First-principles data

DFT-PBE gives cubic LiF [Fm-3m] (-1% uniaxial strain along [001]) (remark: without LO-TO splitting) a highest phonon wavenumber at q = 0 (without LO–TO splitting) of 309 cm⁻¹. When unstrained LiF (Fm-3m) is measured, the highest zone-centre phonon is 305.2 cm⁻¹.

PET-OMat-S (machine-learned potential) predicts that tetragonal Ba<sub>2</sub>SbTaO<sub>6</sub> [P4/mmm] has a bulk elastic modulus of 119 GPa.

DFT-PBEsol gives trigonal PtTiRb<sub>4</sub>Br<sub>12</sub> [P-3m1] (-0.8% biaxial strain in the (0001) plane) a unit-cell edge length a of 7.201 Å, a cell length c of 12.68 Å, a density of 4.502 g/cm³, a mean nearest-neighbour distance of 2.720 Å, a shortest Br nearest-neighbour distance of 2.472 Å and a maximum first-shell Br–neighbour separation r<sub>max</sub> of 2.500 Å.

DFT-PBEsol gives a sheet of HAlO2 (+2.4% uniaxial strain in its plane, at right angles to a shortest lattice vector, other dimensions held) a conduction band minimum below the vacuum level of 1.41 eV.

DFT (r2SCAN) gives orthorhombic GaIn<sub>4</sub>Sb<sub>5</sub> [Imm2] (-2.4% uniaxial strain along [001]) (remark: doubtful: the gap is so narrow that the bands may be crossed or inverted) a calculated smallest valence-to-conduction band gap at the same k-point of 0.054 eV. Experiment gives unstrained Ga0.2In0.8Sb (alloy, F-43m) a band gap of 0.23 eV (polycrystal, 300 K, electrical and optical).

revPBE predicts that Fe2CoAl [P4/mmm] has a calculated electronic band gap of 0.00 eV.

DFT-PBE predicts that orthorhombic Al<sub>4</sub>Co [Ccce] (on the lattice of PdAl4) has a calculated electronic band gap of 0.00 eV.

PBE0@PBE predicts that monoclinic Al<sub>3</sub>GaIn<sub>2</sub>N<sub>6</sub> [Cm] (+1.6% uniaxial strain along [010]) has a calculated electronic band gap of 3.19 eV.